alpha-dicobalt silicide, compare: mixture
functional: PBEsol
V_PBEsol: 10.25 A^3/atom
PBEsol formation enthalpy ΔH_f at 0 K: -0.536 eV/atom
PBEsol max. site moment: 0.29 μB
experiment: volume = 10.89 Å³/atom (diffraction), formation enthalpy = -115.4 kJ/mol

Co9Al [P4/m], compare: mixture
functional: PBEsol
V_PBEsol: 10.64 A^3/atom
PBEsol formation enthalpy ΔH_f at 0 K: -0.075 eV/atom
PBEsol max. site moment: 1.57 μB

Bi2SnO6 [P312], compare: mixture
functional: PBEsol
V_PBEsol: 14.35 A^3/atom
PBEsol formation enthalpy ΔH_f at 0 K: -1.257 eV/atom

tetragonal zirconium oxysulfide, compare: structure
functional: PBEsol
V_PBEsol: 13.42 A^3/atom
PBEsol formation enthalpy ΔH_f at 0 K: -2.617 eV/atom
experiment: ZrOS (P213): volume = 15.40 Å³/atom (diffraction)

B5C2N5 [P3m1], compare: mixture
functional: PBEsol
V_PBEsol: 5.84 A^3/atom
PBEsol formation enthalpy ΔH_f at 0 K: -1.050 eV/atom

calcite-type aluminum orthoborate [R-3c], compare: mixture
functional: PBEsol
V_PBEsol: 7.94 A^3/atom
PBEsol formation enthalpy ΔH_f at 0 K: -2.785 eV/atom
experiment: volume = 7.91 Å³/atom (diffraction)

pentaniobium trisilicide (Nb5Si3) [I4/mcm], compare: mixture
functional: PBEsol
V_PBEsol: 15.82 A^3/atom
PBEsol formation enthalpy ΔH_f at 0 K: -0.734 eV/atom
experiment: volume = 16.03 Å³/atom (diffraction), formation enthalpy = -486 kJ/mol (298 K)

HfMnZn2 [P21/m], compare: mixture
functional: PBEsol
V_PBEsol: 14.44 A^3/atom
PBEsol formation enthalpy ΔH_f at 0 K: -0.202 eV/atom
PBEsol max. site moment: 0.00 μB